{"formula": "planar-constrained hexagonal h-AlN with 8.33% of the cations replaced by In", "case": "cell and ions relaxed to zero stress, single Al44In4N48 SQS cell", "xc": "LDA", "remark": "not checked against measurements", "a [Å]": 3.309, "unit-cell parameter c [Å]": 4.198}
{"formula": "sphalerite-structure Al0.75Sc0.25N:Ga (33.3 at.% of cations)", "case": "cell and ions relaxed to zero stress, single Al20Ga16Sc12N48 SQS cell", "xc": "r²SCAN+rVV10", "a [Å]": 4.531}
{"formula": "planar-constrained hexagonal h-GaN with 33.3% of the cations replaced by Y", "case": "cell and ions relaxed to zero stress, single Ga32Y16N48 SQS cell", "xc": "LDA", "remark": "not checked against measurements", "a [Å]": 3.511, "unit-cell parameter c [Å]": 4.721}
{"formula": "zinc blende AlN with Be on 6.25% of the cation sites and compensating vacancies on 2.08% of the N sites", "case": "stress-free, one quasi-random Al45Be3N47 cell", "xc": "r²SCAN+rVV10", "remark": "not checked against measurements", "a [Å]": 4.354}
{"formula": "anatase TiO2 with 4 Al for Ti and 2 O vacancies in 8 formula units", "case": "lowest arrangement found, stress-free, space group P1, the ideal anatase cell's axes a ≤ b", "xc": "GGA-PBEsol", "remark": "not checked against measurements; the anatase cell is probably only metastable; the anatase cell is partly reconstructed", "lattice constant a [Å]": 3.382, "cell parameter along the b axis [Å]": 3.706, "c-axis length [Å]": 10.265, "formula-unit volume [Å3]": 30.83, "maximum lattice angle deviation from 90° [°]": 16.5}
{"formula": "wurtzite GaN with 41.7% Sc on the cation sublattice, the Sc atoms occupying only every other basal plane", "case": "supercell of Ga28Sc20N48, σij = 0 for all components", "xc": "GGA-PBEsol", "a [Å]": 3.324, "unit-cell parameter c [Å]": 5.233}
{"formula": "polar orthorhombic (Pca21) HfO2 with Sr on 9.38% of the cation sites and compensating vacancies on 4.69% of the O sites", "case": "stress-free, one quasi-random Hf29Sr3O61 cell", "xc": "r²SCAN+rVV10", "remark": "not checked against measurements; the polar phase is strongly distorted", "a [Å]": 5.219, "unit-cell edge b [Å]": 5.099, "unit-cell parameter c [Å]": 5.124}
{"formula": "sphalerite-structure Al0.75Sc0.25N:La (16.7 at.% of cations)", "case": "cell and ions relaxed to zero stress, single Al28Sc12La8N48 SQS cell", "xc": "r²SCAN+rVV10", "remark": "not checked against measurements", "a [Å]": 4.668}
{"formula": "wurtzite Al0.75Sc0.25N doped with Si (18.8% of cation sites), charge-compensated by cation vacancies (6.25% of cation sites)", "case": "cell and ions relaxed to zero stress, single Al24Sc12Si9N48 SQS cell", "xc": "LDA", "remark": "not checked against measurements", "a [Å]": 3.210, "unit-cell parameter c [Å]": 4.777}
{"formula": "layered hexagonal (held flat) AlN with Lu on 16.7% of the cation sites", "case": "stress-free, one quasi-random Al40Lu8N48 cell", "xc": "r²SCAN", "remark": "not checked against measurements", "a [Å]": 3.388, "unit-cell parameter c [Å]": 4.317}
{"formula": "Y-substituted wurtzite GaN (16.7% cation-site substitution)", "case": "(0001) epitaxial film, -1% biaxial strain, alloy modeled by one Ga40Y8N48 SQS", "xc": "r²SCAN+rVV10", "remark": "not checked against measurements", "a [Å]": 3.252, "unit-cell parameter c [Å]": 5.289}
{"formula": "Y2MgCu2", "sg": "P4/mbm", "xc": "r²SCAN", "lattice constant a [Å]": 7.644, "c-axis length [Å]": 3.692, "measured": "a = 7.627, c = 3.741 Å (X-ray diffraction)"}